First-principles data

## InAlP2 [P-4m2]
DFT (r2SCAN) results
formation energy: -0.54 eV per atom

## ordered ZnS0.25Se0.375Te0.375 [Pm, #6]
DFT (PBE) results
formation energy: -0.59 eV per atom

## Ag8S [Immm, #71]
TPSS results
remark: doubtful: it includes the strain energy of another functional's geometry
formation energy: 0.23 eV per atom

## Fe4Ni3Pt [C2/m, #12]
SevenNet-0 (machine-learned potential) results
formation energy: -0.07 eV per atom

## β-brass (CuZn)
DFT (PBE) results
formation energy: -0.09 eV per atom
observed: formation enthalpy -23.9 kJ/mol, or -0.124 eV/atom

## Ge3N8Zr3 [R-3m, #166]
PET-OMAD-S (machine-learned potential) results
formation energy: -0.75 eV per atom

## MoO5Zr [Pm, #6]
revPBE results
formation energy: -2.45 eV per atom

## CsF13P4 [I-4, #82]
DFT (PBEsol) results
formation energy: -2.42 eV per atom